First-principles data

Task: estimate the PBEsol result for Ag2 Au1 Sb1 Sn2 (R-3m, #166).
Answer: atomic volume 22.8 Å^3/atom

Task: estimate the HSE06 result for Al4 O10 Sn1 Ti1 (Amm2, #38).
Answer: formation enthalpy -2.84 eV/atom

Task: estimate the r2SCAN result for Sr3La4O9 (R32).
Answer: m_e* 0.54 m_e

Task: estimate the PBEsol result for LaCu2Hg2 (Fmmm).
Answer: a-axis length 5.972 angstrom, b lattice parameter 5.982 angstrom, c lattice constant 11.37 angstrom, theoretical density 10.91 g/cc, mean nearest-neighbor separation 2.656 angstrom and mean Hg–neighbor distance (4 nearest neighbors) 2.695 angstrom

Task: estimate the PET-MAD-S 1.6 (machine-learned potential) result for Au2 Ca1 Li2 Y1 (Cm, #8).
Answer: atomic volume 21.2 Å^3/atom

Q: What does MACE-MPA-0 (machine-learned potential) give for La3 Lu1 O6 (P3m1, #156)?
A: The formation enthalpy is -3.59 eV/atom.

Q: What does r2SCAN give for Be1 Ca1 F4 (I41/a, #88) (remark: without LO-TO splitting)?
A: The highest optical phonon frequency at Γ is 790 cm^-1.

Task: estimate the PET-OMat-S (machine-learned potential) result for Ir1 Ti2 (I4/mmm, #139).
Answer: bulk modulus 173 GPa

Q: What does PBEsol give for LaGaF6 (Fm-3m) (remark: doubtful)?
A: The reciprocal of the direction-averaged inverse hole effective mass is 5.650 m_e.

Q: What does SevenNet-l3i5 (machine-learned potential) give for Ge1 O4 Ti1 (I-4m2, #119) (under biaxial strain of -2.4% in the (110) plane)?
A: The lowest zone-center optical phonon frequency (negative if imaginary) is 157.7 cm^-1.

Q: What does r²SCAN+D3(BJ) give for TaWS3Se (P3m1)?
A: The atomic volume is 19.3 Å^3/atom.

Q: What does TPSS give for C1 Ge2 Si5 (I-42m, #121) (remark: doubtful: it includes the strain energy of another functional's geometry)?
A: The formation enthalpy is 0.11 eV/atom.

Task: estimate the r²SCAN-L result for Cu6 In1 Li1 (P-6m2, #187).
Answer: formation enthalpy -0.01 eV/atom

Q: What does HSE06 give for Ca1 Fe1 O4 (I41/a, #88) (remark: without LO-TO splitting)?
A: The highest optical phonon frequency at Γ is 892 cm^-1.

Task: estimate the HSE06 result for tetrataenite (NiFe) ([100] axis strained by +3%, remaining dimensions unchanged).
Answer: total magnetic moment per atom 2.07 μB/atom
Experimentally, unstrained Fe0.5Ni0.5 (alloy, Fm-3m) has a saturation moment per atom of 1.65 μB (magnetisation).

Q: What does PBEsol+D3 give for alpha-GaN ([1-100] axis strained by +2.4%, remaining dimensions unchanged)?
A: The calculated energy gap is 1.75 eV.
Experimentally, unstrained GaN (P63mc) has a band gap of 3.39 eV (300 K).

Task: estimate the HSE06+D3(BJ) result for C6H4ClNO2 (P1, #1) (P = 3 GPa).
Answer: calculated energy gap 3.98 eV

Task: estimate the r2SCAN result for B2 Ni1 Y1 (Amm2, #38) ([100] axis strained uniaxially by +2.25%).
Answer: a-axis length 3.914 angstrom, b lattice parameter 4.769 angstrom, c lattice constant 5.928 angstrom, theoretical density 5.078 g/cc, mean nearest-neighbor separation 1.971 angstrom and minimum first-shell distance around Y 2.745 angstrom

Task: estimate the HSE06 result for Sc3Co2Ga (P4/mmm) (-2.4% uniaxial strain along [001]) (remark: doubtful).
Answer: strain energy per atom 4.482 meV atom⁻¹

Q: What does PBEsol give for K1 La1 Rb1 Sb1 Se4 (P2/m, #10)?
A: The calculated energy gap is 1.31 eV.

Q: What does r2SCAN give for RbMg4Sb3 (P4/mmm) (at 8 GPa) (remark: without LO-TO splitting)?
A: The highest optical phonon frequency at Γ is 317 cm^-1.

Q: What does r2SCAN give for Ga1 O4 Ta1 (Cmmm, #65) ([010] axis strained uniaxially by +1%)?
A: The atomic volume is 11.0 Å^3/atom.

Q: What does HSE06 give for Co3InN (Pm-3m)?
A: The formation enthalpy is 0.04 eV/atom.

Task: estimate the r²SCAN50+SOC result for Mg3AlGaSe6 (R3m).
Answer: calculated energy gap 2.32 eV

Q: What does WC give for Ag1 Li1 Se1 (Cmme, #67)?
A: The calculated smallest direct gap is 2.152 eV.

Task: estimate the PET-OMat-S (machine-learned potential) result for InB3N4 (P-43m).
Answer: atomic volume 8.2 Å^3/atom

Task: estimate the AM05 result for Ti4AgAl5 (P4/mmm).
Answer: formation enthalpy -0.36 eV/atom

Q: What does PET-OMAD-S+D3(BJ) (machine-learned potential) give for Ag1 Te2 Y1 (P-3m1, #164)?
A: The atomic volume is 26.0 Å^3/atom.

Q: What does r2SCAN give for ilmenite-type ZnTiO3 ([0001] axis strained uniaxially by +0.75%) (remark: without LO-TO splitting)?
A: The highest optical phonon frequency at Γ is 704 cm^-1.

Q: What does r²SCAN+rVV10 give for Pb1 S2 Zn1 (Pmn21, #31) (P = 1 GPa)?
A: The lowest zone-center optical phonon frequency (negative if imaginary) is 17.87 cm^-1.

Q: What does HSE12 give for In5 Ni1 Ti1 (P4/mmm, #123)?
A: The lowest zone-center optical phonon frequency (negative if imaginary) is 74.72 cm^-1.

Task: estimate the PBEsol result for C2 Nb4 Si1 Zn1 (P-6m2, #187).
Answer: lowest zone-center optical phonon frequency (negative if imaginary) 88.03 cm^-1, ρ_ph(300 K) in the ab plane 60.62 μΩ cm, phonon-induced electrical resistivity in the c direction at 300 K 99.53 μΩ cm, electron-phonon coupling constant λ 0.536 and mean free path l_e of conduction electrons at 300 K 3.564 nm